According to r²SCAN0, PbLa₂TiO₆ [R-3, #148] has a computed smallest direct gap of 4.293 eV.
At the GFN1-xTB (tight binding) level, ordered Zr₀.₂₅Ti₀.₇₅O₂ [Cm, #8] (pressure: 5 GPa) shows a volume of 11.0 Å³ per atom.
At the PET-OMat-S (machine-learned potential) level, LaScAl₂O₆ [P-3m1, #164] (+1% isotropic strain within the (10-10) plane) shows an energy relative to the unstrained cell of 1.671 meV/atom and a mean in-plane stress, positive in tension of 2.192 GPa.
At the PBE level, AlN [F-43m] shows a volume of 10.7 Å³ per atom. Experimentally, AlN (P63mc) has a volume of 10.43 Å³/atom (diffraction).
According to PBEsol, ZrS₂ [I4₁/amd, #141] has a formation energy of -1.49 eV per atom. As measured, ZrS2 (hexagonal, P-3m1) has a formation enthalpy of -577.4 kJ/mol (298 K).
According to PBEsol, Ta [Im-3m] has a density of states within about 0.2 eV of the Fermi level of 1.305 states/eV per atom, a mean Fermi velocity of 6.148 10⁵ m/s and a melting point of 3007 K. Experiment gives it a melting point of 3269 K (approximate).
According to PET-OMat-S (machine-learned potential), WO3 [P4/nmm] (+0.75% uniaxial strain along [001]) (remark: doubtful) has an energy relative to the unstrained cell of 0.811 meV/atom and a uniaxial stress, positive in tension of 1.402 GPa.
At the r2SCAN level, In₂GaSb₃ [I-4m2, #119] (remark: without LO-TO splitting) shows a highest zone-center phonon of 204 cm⁻¹.